CClSb (space group I4mm, no. 107)
functional: r²SCAN+D3(BJ)
mean atomic volume: 36.8 Å^3/atom

RbNa2Bi (space group Pmmn, no. 59)
functional: r²SCAN
mean atomic volume: 38.6 Å^3/atom

As2SeS2O2 (space group C2/c)
functional: rev-vdW-DF2
mean atomic volume: 18.7 Å^3/atom

Bi3SbSeTe5 (space group Pm, no. 6), +1% (001) biaxial strain
functional: r²SCAN+D3(BJ)
mean atomic volume: 33.8 Å^3/atom

PtCuO2 (space group R-3m, no. 166)
functional: PBEsol
mean atomic volume: 10.9 Å^3/atom

Mn2AlZn (space group P4/mmm, no. 123)
functional: LDA
mean atomic volume: 12.0 Å^3/atom

Ba2AlTaO6 (space group Fm-3m)
functional: HSE06
mean atomic volume: 12.6 Å^3/atom

PbMgSSe (space group P2/m, no. 10)
functional: PET-OMAD-S (machine-learned potential)
mean atomic volume: 23.6 Å^3/atom

VAg5 (space group P2/m, no. 10), at p = 1.5 GPa
functional: SevenNet-0 (machine-learned potential)
mean atomic volume: 17.2 Å^3/atom

GaAl3N2P2 (space group P3m1, no. 156), +0.75% (11-20) biaxial strain
functional: r²SCAN
mean atomic volume: 15.5 Å^3/atom

ZnAc2O4 (space group I4/mmm)
functional: PBEsol
mean atomic volume: 14.6 Å^3/atom

Ba2RuN2 (space group I4/mmm, no. 139)
functional: PET-OMat-S (machine-learned potential)
mean atomic volume: 23.2 Å^3/atom

MnCoC2 (space group Pm, no. 6)
functional: r²SCAN
mean atomic volume: 8.5 Å^3/atom

TaNi (space group Pm-3m)
functional: EAM (force field)
mean atomic volume: 13.9 Å^3/atom

Hf3Zr3Ru4Ir2 (space group P4/mmm, no. 123)
functional: r²SCAN
mean atomic volume: 17.2 Å^3/atom

Hf5Cd4Al (space group P4/mmm)
functional: PBEsol+SOC
mean atomic volume: 19.7 Å^3/atom

C2H7NS (space group Cc, no. 9), at p = 3 GPa
functional: r²SCAN+D3(BJ)
mean atomic volume: 8.0 Å^3/atom
expt.: C2H7NS (Cc) at ambient pressure: volume 9.54 Å³/atom (193 K, diffraction)

Lu4FeZn3 (space group P4/mmm, no. 123)
functional: r²SCAN
mean atomic volume: 19.7 Å^3/atom

Hg3S2Se (space group P-4m2, no. 115), P-4m2 site ordering, fraction of unlike pairs = 22%
functional: r²SCAN
mean atomic volume: 27.3 Å^3/atom

Ge2C3 (space group R3m, no. 160), at p = 2 GPa
functional: r²SCAN
mean atomic volume: 11.1 Å^3/atom

Ti3Ru2NiGa2Al (space group Amm2, no. 38)
functional: SevenNet-0 (machine-learned potential)
mean atomic volume: 14.8 Å^3/atom

Au7Ni2 (space group P-31m, no. 162), -0.5% strain applied along the [1-100] axis
functional: HSE06
mean atomic volume: 16.1 Å^3/atom

LaAuO3 (space group Pm-3m, no. 221)
functional: PBEsol
mean atomic volume: 13.8 Å^3/atom
expt.: LaAuO3 (Pbcm): volume 15.02 Å³/atom (diffraction)

Cu3Co4Ni5 (space group Pmm2), at 15 GPa
functional: PBEsol
mean atomic volume: 10.0 Å^3/atom